First-principles data

1. Cd2ZnSe3 [No. 156]: GGA-PBEsol atomic volume 26 Å³ per atom
2. CuAsO2 [P-1]: PBEsol+D3(BJ) calculated E_g (direct) 1.428 eV
3. Zr3Pt5 [No. 123], Ta-on-Zr substitution (Ta_{Zr}) (14-fold site), 1 of 12 replaced: GGA-PBEsol (remark: doubtful) ΔE_sub 0.9 eV
4. TiIrRhIn [No. 119], Mo-on-Ti substitution (Mo_{Ti}), 1 of 8 replaced: DFT-LDA (remark: doubtful: it includes the strain energy of another functional's geometry) ΔE_sub 2.5 eV
5. CaF2-type PtAl2, Cd-on-Pt substitution (Cd_{Pt}), 1 of 16 replaced: GGA-PBEsol average DOS within approximately ±0.4 eV of the Fermi level 0.369 states/eV per atom
6. Nb3PS6 [No. 11]: MVS calculated energy band gap 0.0 eV
7. hexagonal CsVCl3 [P63/mmc], (11-20) surface, 10.8 Å film: HISS (remark: not the ground state) VBM depth below vacuum 5.6 eV
8. ZrCoNiSn(110) surface [No. 216], 11.0 Å thin film: TM average DOS within approximately ±0.2 eV of the Fermi level 0.797 states/eV per atom
9. ordered Ba0.5Sr0.25Ca0.25Se [No. 10], S-on-Se substitution (S_{Se}) (next to 3 Ba, 2 Ca and 1 Sr), 1 of 24 replaced: HSE lattice parameter a 7.788 angstrom, unit-cell parameter b 4.499 angstrom, cell parameter along the c axis 7.807 angstrom, average distance from the dopant site to its 6 nearest neighbors 3.131 angstrom, change in average atomic volume -0.433 %
10. In2Ga4PAs5 [No. 156]: GGA-PBEsol E_form -0.3 eV/atom
11. SrZnOTe(100) surface [No. 36], 4.2 Å thin film: r²SCAN+rVV10 (remark: doubtful: it includes the strain energy of another functional's geometry) surface energy σ 0.6 J/m^2
12. SrTiF5 [No. 15]: PBEsol+DMFT largest local d moment surviving at long times in the paramagnet 0.983 μB, largest instantaneous d-shell magnetic moment 1.212 μB
13. ordered Hf0.5Ti0.5VO4(100) surface [No. 65], 9.7 Å thin film: GGA-PBEsol surface energy σ 0.8 J/m^2
14. Fe2P2O7(010) surface [No. 14], 14.7 Å thin film: GGA-PBEsol surface energy σ 0.6 J/m^2
15. ordered In0.4Ga0.6P0.8As0.2(100) surface [No. 44], 4.0 Å thin film: GGA-PBEsol CBM depth below vacuum 3.9 eV
16. LaYSeS(11-20) surface [No. 160], 16.1 Å thin film: GGA-PBEsol vacuum work function 2.6 eV
17. ZrWSi [No. 62]: r²SCAN average DOS within approximately ±0.4 eV of the Fermi level 0.386 states/eV per atom
18. La2O3 [R-3c]: HSE atomic volume 18 Å³ per atom; vs experiment: La2O3 (Ia-3): volume 18.62 Å³/atom (diffraction)
19. TlGaO2 [No. 12]: r²SCAN lattice parameter a 10.40 angstrom, unit-cell parameter b 3.438 angstrom
20. La2WN4(001) surface [No. 70], 6.6 Å thin film: HSE VBM depth below vacuum 5.5 eV
21. Ga6Al15Si2P19 [No. 8], dopants close together: CHGNet 0.3.0 (machine-learned potential) E(pair) − E(isolated defects) -0.115 eV
22. TlHF2, (100) film, about 9 Å thick (on the ordered crystal's own axes), with Br for the outermost F: r²SCAN calculated energy band gap 2.6 eV
23. MoPd9Ag2 [No. 123], neutral vacancy on the Pd sublattice (V_{Pd}) (site 2 of 4), supercell of 24 atoms: HSE average DOS within approximately ±0.4 eV of the Fermi level 0.589 states/eV per atom
24. ordered Ba0.5Ca0.5O [No. 123]: r²SCAN elastic-constant Debye temperature T_D 402.4 K